{"formula": "SbTeI", "sg": "R3m", "experiment": "SbTeI (C2/m): volume 34.63 Å³/atom (diffraction)", "xc": "HSE06+D3", "volume [Å³/atom]": 34}
{"formula": "NaLaPdO₃ (sodium lanthanum palladium oxide)", "sg": "C2/m", "xc": "HSE06", "volume [Å³/atom]": 14}